r2SCAN run on Fr2WBr6, (111) film, about 12 Å thick (on the ordered crystal's own axes) finished: theoretical energy gap = 0.00 eV
HSE06 run on Rb2NiBr4Cl2 (I4/mmm), (101) surface, 11.6 Å film (remark: doubtful: this k-mesh is coarse for a metal) finished: conduction band minimum below the vacuum level = 5.57 eV
HSE06 run on ZnO2 (Pa-3), (110) surface, 6.9 Å film finished: conduction band minimum below the vacuum level = 3.36 eV
SevenNet-l3i5 (machine-learned potential) run on Ti4Nb4Ir(100) slab (#139), 9.6 Å film finished: γ_surf = 1.56 J/m2
PBEsol run on Mg3ZnSe4 (I-42m) finished: E_form = -1.07 eV/atom
evGW0@r2SCAN run on beta-B3Si, substitutional Tl impurity at the Si site (site 1 of 2), 1 in 16 (remark: doubtful) finished: theoretical maximum bandgap in the neighbourhood of the Fermi energy = 0.732 eV [expt.: undoped B3Si (Imma): band gap = 2.0 eV (diffuse reflectance)]
HSE06 run on In2BiO5 (#15), substitutional Cl impurity at the O site (next to 2 Bi and 2 In), 1 in 20 finished: substitutional energy = 0.50 eV
r2SCAN+D3(BJ) run on ZrSn4S7Se3 (#156), substitutional P impurity at the Se site (site 1 of 3), 1 in 9 (remark: doubtful: the moment doesn't fit the electron count, so bands are partly filled on this k-mesh) finished: theoretical maximum bandgap in the neighbourhood of the Fermi energy = 0.467 eV, theoretical occupied-unoccupied gap = 0.000 eV
r2SCAN run on V3Mo2Rh (P4/mmm), (110) surface, 4.3 Å film finished: E_vac − EF = 4.53 eV
WC run on NaC(010) slab (#71), 16.2 Å film finished: conduction band minimum below the vacuum level = 2.15 eV
MS-PBEl run on In3GaAl4N8 (#6), neutral N vacancy defect (site 1 of 8), 32-atom cell, from the pure elements (remark: doubtful: it includes the strain energy of another functional's geometry) finished: E_f = 4.15 eV
r2SCAN+SOC run on TaPd7 (C2/m), neutral Pd vacancy (next to 12 Pd), 32-atom cell finished: density of states N(E) averaged over approximately EF ± 0.4 eV = 0.576 states/eV per atom
PET-OMat-S (machine-learned potential) run on Co5B2Si (#69), substitutional Pt impurity at the Co site (3-fold site), 1 in 20 finished: substitutional energy = 0.48 eV
HSE06 run on Ti2RhC(11-20) slab (#166), 8.9 Å film finished: density of states N(E) averaged over approximately EF ± 0.2 eV = 0.362 states/eV per atom
HSE06 run on TlCdSbBr6 (P312), (11-20) surface, 3.6 Å film finished: conduction band minimum below the vacuum level = 4.00 eV
r2SCAN+D3(BJ) run on Al2BAs3, slab cut parallel to the (010) plane, about 11 Å thick (on the ordered crystal's own axes), with P for the outermost As finished: theoretical min. direct gap = 1.116 eV